DFT results

CoFe2Ni (space group Pmm2) was studied in EAM (force field) (remark: without LO-TO splitting), where its highest phonon wavenumber at q = 0 (without LO–TO splitting) equals 300 1/cm.

SnMo3Te8 (space group Pmm2) was studied in rVV10, where its mean atomic volume equals 28.3 Å3/atom.

Within MACE-MPA-0 (machine-learned potential), CoNi2Cu (space group P2/m) (-1.6% uniaxial strain along [010]) is found to have a strain energy of 2.408 meV atom⁻¹ and a σ_uniaxial (tensile > 0) of -4.439 GPa.

Within DFT (PBEsol), YScTa2O8 (space group P2) is found to have a shortest bond length from Y to its first coordination sphere of 2.184 Å and a longest Y bond length in the first coordination shell of 2.326 Å.

ordered Sn0.25Ge0.75O2 (space group C2/m) (+1% uniaxial strain parallel to [001]) was studied in DFT (PBEsol), where its effective mass of electrons equals 0.23 mₑ.

Within DFT (r2SCAN), Cu2CoGa (space group Fm-3m) is found to have a magnetization M of 0.35 μ_B/atom.

Sc3Ga2AlN6 (space group Cm) (P = 12 GPa) was studied in DFT (PBEsol), where its theoretical energy gap equals 1.83 eV.

A sheet of MgO was studied in PET-MAD-S 1.6 (machine-learned potential), where its average in-plane Young's modulus of the sheet equals 115.5 N/m.

Within optB88-vdW, YAlN2 (space group P3m1) is found to have an elastic Debye temperature θD of 429.4 K.

Within MACE-MPA-0 (machine-learned potential), YInAlN3 (space group P3m1) is found to have a mean atomic volume of 12.1 Å3/atom.

LaYAl2O6 (space group I-42m) (+3% biaxial strain in (100), no Poisson relaxation) was studied in DFT (PBEsol), where its ⟨dNN⟩ equals 2.029 Å, its shortest bond length from O to its first coordination sphere equals 1.920 Å and its longest O bond length in the first coordination shell equals 1.945 Å.

Within DFT (PBE), Au7In3Sn2Bi3 (space group P3m1) (-1.5% biaxial strain in the (0001) plane) is found to have an average DOS within approximately ±0.4 eV of the Fermi level of 0.430 states/eV per atom, a strain energy of 0.800 meV atom⁻¹ and a mean in-plane stress σ∥ (positive = tensile) of -0.157 GPa.

Within DFT (PBEsol), PtPd2Cd (space group C2/m) (ε_biax = +2.25% in the (100) plane) is found to have an average DOS within approximately ±0.2 eV of the Fermi level of 0.866 states/eV per atom, an average electron speed at the Fermi level of 3.198 10⁵ m/s and a mean in-plane stress σ∥ (positive = tensile) of 5.589 GPa.

Within TPSS, Mg4GeSiO8 (space group P3m1) (remark: doubtful: it includes the strain energy of another functional's geometry) is found to have a formation enthalpy of -2.61 eV/atom.

Within DFT (r2SCAN), ZnIn2S4 (space group I-4) is found to have an effective mass of electrons of 0.22 mₑ.

Within DFT (PBEsol), ordered Cd0.2Mg0.8S (space group R3m) is found to have a directional harmonic mean hole mass ⟨1/mh*⟩⁻¹ of 0.610 mₑ.

Within optB88-vdW, NbReS2Se2 (space group P3m1) is found to have an average DOS within approximately ±0.2 eV of the Fermi level of 0.785 states/eV per atom.

Y2RuAlO6 (space group Fm-3m) was studied in DFT (PBEsol), where its magnetization M equals 0.00 μ_B/atom.

Sc2InAlO6 (space group P-6m2) (P = 16 GPa) was studied in DFT (LDA), where its theoretical energy gap equals 3.03 eV.

ZrGeSiO6 (space group P2) was studied in MACE-MPA-0 (machine-learned potential) (remark: without LO-TO splitting), where its highest phonon wavenumber at q = 0 (without LO–TO splitting) equals 979 1/cm.

A two-dimensional (2D) nanosheet of YCI (uniaxial strain εyy = +3%, y in-plane and ⊥ shortest lattice vector) was studied in DFT (LDA), where its in-plane lateral strain equals -0.308 %.

Within SevenNet-l3i5 (machine-learned potential), CsCl-type TiRu (ε_biax = +1.6% in the (110) plane) is found to have a mean atomic volume of 14.9 Å3/atom. Measurements on unstrained TiRu (Pm-3m) find a volume of 14.47 Å³/atom (diffraction).

Within DFT (PBE), InAl2N3 (space group Cm) (ε_biax = -0.8% in the (100) plane) is found to have a theoretical lowest direct bandgap of 1.763 eV.

Pr2MgSnO6 (space group P4/mmm) was studied in PET-OMat-S (machine-learned potential), where its mean atomic volume equals 12.9 Å3/atom.